Simulation summary

| crystal | space group | system | method | remark | result | experiment |
|---|---|---|---|---|---|---|
| monoclinic AlSc₅YN₇ | Cm | O_N center (site 2 of 7), site fraction 1/14 | LDA | doubtful: it includes the strain energy of another functional's geometry | substitutional energy -3.03 eV | - |
| cubic Bi₃Zr₄ | I4̄3d | Va_Bi× center, 28-atom host supercell | HSE06 | - | density of states N(E) averaged over approximately EF ± 0.4 eV 0.585 states/eV per atom | - |
| tetragonal Hf₄Ba₅S₁₃ | I4/mmm | Rb_Ba center (site 2 of 3), site fraction 1/10 | PBEsol | - | theoretical maximum gap around the Fermi energy 0.427 eV; theoretical occupied-unoccupied gap 0.000 eV | - |
| Heusler SnCo₂Ti | Fm3̄m | (110) surface plane, d_slab = 8.5 Å | PBEsol | - | total magnetic moment per atom 0.17 μB/atom | - |
| perovskite CoNaF₃ | - | (100) surface plane, d_slab = 5.6 Å | HSEsol | not the ground state | E_vac − E_VBM 6.75 eV | - |
| monoclinic Sn₅S₈Se₂ | C2/m | atomically thin sheet, 2-layer stack | r2SCAN+D3(BJ)-ATM | - | harmonic average of the effective mass of holes over crystal directions 0.443 m₀ | - |
| CdS | R3m | - | HSE06 | - | theoretical maximum gap around the Fermi energy 2.170 eV; theoretical occupied-unoccupied gap 2.170 eV | CdS (hexagonal (greenockite)): band gap = 2.42 eV (direct) |
| monoclinic PbIn₂ThTe₄ | P2/m | Zn_In center (site 1 of 2), site fraction 1/8 | HSE06 | doubtful: it includes the strain energy of another functional's geometry | substitutional energy 1.23 eV | - |
| monoclinic Sn₂SrCs₂S₄ | C2/m | Tl_Sn center, site fraction 1/6 | PBEsol | - | substitutional energy 0.58 eV | - |
| RhB | P63/mmc | (10-10) surface, 5.8 Å film | r²SCAN | - | density of states N(E) averaged over approximately EF ± 0.2 eV 0.198 states/eV per atom | - |
| In3GaP4 | I212121 | neutral P-on-In antisite (site 2 of 3), 32-atom cell, from the pure elements | PET-OMat-S (machine-learned potential) | - | defect formation energy 2.00 eV | - |
| Mo | Im-3m | - | LDA | - | νH 0.309; polycrystalline longitudinal sound velocity 6.576 km/s; transverse wave speed cT in a polycrystalline solid 3.457 km/s; Debye temperature from elastic wave velocities 466.8 K | Poisson's ratio = 0.293 (bcc), longitudinal speed of sound = 6250 m/s, or 6.25 km/s (298 K), transverse speed of sound = 3505 m/s (293 K), Debye temperature = 450 K (calorimetric, low-temperature limit) |
| trigonal ThNa₂As₂ | P3̄m1 | (101̄1) surface plane, d_slab = 10.3 Å | PBEsol | - | surface energy per unit area 1.40 J m-2 | - |
| monoclinic GaAgOS | P2₁/c | - | PBEsol | - | CBM effective mass 0.34 m₀ | - |
| tetragonal Cu₃PtSr₂As₄ | P4̄m2 | - | r²SCAN | - | lattice constant a 4.359 angstrom; unit-cell edge length c 9.967 angstrom | - |
| tetragonal Au₂Sr₄N | I4/mmm | (100) surface plane, d_slab = 7.6 Å | r²SCAN | - | theoretical band-gap energy 0.00 eV | - |
| tetragonal hafnium dioxide | - | W_Hf center, x_W = 25% | HSE06 | - | lattice constant a 3.556 angstrom; unit-cell edge length c 5.091 angstrom; relative change in volume per atom -2.942 % | - |
| monoclinic MoTa₆C₇ | C2/m | - | r²SCAN | - | density of states N(E) averaged over approximately EF ± 0.4 eV 0.321 states/eV per atom | - |
| cubic AlAuTi | F4̄3m | - | HSE06 | - | theoretical band-gap energy 1.07 eV | - |
| trigonal germanium(II) sulfide | P3m1 | atomically thin sheet, 1 ML | LDA | doubtful | conduction band minimum below the vacuum level 4.24 eV | GeS (Pnma): electron affinity = 4.11 eV (photoemission ionisation energy minus band gap) |
| orthorhombic In₅Ir₂Ba | Immm | (010) surface plane, d_slab = 11.8 Å | r²SCAN | - | surface energy per unit area 0.84 J m-2 | - |
| RhPdAs | P4/nmm | (100) surface, 5.8 Å film | HSE06 | - | density of states N(E) averaged over approximately EF ± 0.2 eV 0.344 states/eV per atom | - |
| tetragonal Zn₄CdS₄Se | I4̄m2 | (100) surface plane, d_slab = 5.8 Å | PBEsol | - | conduction band minimum below the vacuum level 3.81 eV | - |
| orthorhombic GaB₂P₃ | Imm2 | (100) surface plane, d_slab = 5.1 Å | N12 | doubtful: it includes the strain energy of another functional's geometry | surface energy per unit area 1.23 J m-2 | - |
| cubic titanium(IV) selenide | Fd3̄m | - | r2SCAN+SOC | doubtful: it includes the strain energy of another functional's geometry | E_f -1.28 eV per atom | - |
| monoclinic ZrHf₂S₄Se₂ | Cm | - | HSE06+D3 | - | average volume per atom 23.9 Å³/atom | - |
| tetragonal GaIn₄As₅ | I4̄m2 | (100) surface plane, d_slab = 8.5 Å | HSE06 | - | E_vac − E_VBM 5.28 eV | - |
| monoclinic Zr₂HfO | C2/c | - | PBEsol | - | density of states N(E) averaged over approximately EF ± 0.4 eV 0.558 states/eV per atom; enthalpy of mixing ΔH_mix from the R3̄c end members Zr₃O and Hf₃O 2.496 meV/atom | - |
| CsNa2Bi | R-3m | neutral Cs vacancy, 32-atom cell, from the pure elements | r2SCAN+D4 | - | defect formation energy 1.57 eV | - |
| rhombohedral LaBaAsSe | R3m | - | HSE06 | - | lattice constant a 4.496 angstrom; unit-cell edge length c 22.57 angstrom; crystal density 5.422 g/cm³; nearest-neighbor distance averaged over all atoms 3.134 angstrom; mean interatomic distance between arsenic and its 6 nearest neighbouring atoms 3.170 angstrom | - |
| AlB2-type tantalum diboride | P6/mmm | Hf_Ta center, site fraction 1/8 | LAK | - | density of states N(E) averaged over approximately EF ± 0.4 eV 0.293 states/eV per atom | - |
| hexagonal Au₃Ir₂Hf₃ | P6̄2m | Cd_Au center, site fraction 1/9 | PBEsol | doubtful | density of states N(E) averaged over approximately EF ± 0.4 eV 0.493 states/eV per atom | - |